Computed values

ordered Ba₀.₅Ca₀.₅Cu₄As₂ (space group C2/m, no. 12) (using the BaCaCu₈P₄ cell parameters) was studied in HSE, where its calculated E_g equals 0.00 eV.
Within HSE06@PBE, CsIO₃ (space group R3m, no. 160) ((0001) biaxial strain, ε = -0.8%) is found to have a calculated E_g (direct) of 4.101 eV. In experiments on unstrained CsIO3 (R3m), the band gap is 4.2 eV (powder).
ordered Mg₀.₇₅Zn₀.₂₅S (space group P4̄3m, no. 215) was studied in HSE, where its cell volume per atom equals 21.9 Å³ per atom.
ordered Ta₂.₅Nb₀.₅S₄ (space group Pm, no. 6) (under an applied pressure of 1.5 GPa) was studied in r²SCAN, where its N(E) within ~0.4 eV of E_F equals 0.373 states/eV per atom.
Pd₅ZnBi (space group P4/mmm, no. 123) was studied in r²SCAN, where its N(E) within ~0.2 eV of E_F equals 0.509 states/eV per atom.
CoPd₂ (space group Cmcm, no. 63) was studied in LDA (VWN), where its net magnetic moment μ equals 0.86 μB/atom.
Sn₂MnSe₃S₃ (space group Cm, no. 8) was studied in r²SCAN, where its net magnetic moment μ equals 0.33 μB/atom.
Within r²SCAN, Ta₄AuC₂As (space group P6̄m2, no. 187) ((0001) biaxial strain, ε = +1.6%) is found to have a cell volume per atom of 14.8 Å³ per atom.
Within GFN1-xTB (tight binding), TaW₃Se₈ (space group Pmm2, no. 25) ((010) biaxial strain, ε = -0.8%) is found to have a calculated E_g of 0.00 eV.
C₆H₁₈N₈O₆S₂ (space group P1̄, no. 2) ((001) biaxial strain, ε = -3.6%) was studied in HSE06+BSE, where its E_b^exc of the direct-exciton ground state equals 2.219 eV and its optical gap (lowest bright exciton) equals 3.458 eV.
Within r²SCAN+D3(BJ), W₂MoSe₆ (space group P6̄m2, no. 187) (under biaxial strain of +1.5% in the (0001) plane, other dimensions fixed) is found to have a calculated E_g (direct) of 1.200 eV.
Within r²SCAN+D3(BJ), C₂H₉N₅S₇ (space group P1̄, no. 2) is found to have a formation energy per atom of 0.08 eV/atom.